Simulation summary

compound	space group	case	functional	calculated band gap [eV]	experimental value
Hf₃Ge₂(100) surface	P4/mbm, tetragonal	10.7 Å slab	PBEsol	0.00	bulk Hf3Ge2 (P4/mbm): band gap = 0 eV (metallic, no gap)
WMoS4	-	sheet	HSEsol	2.28	-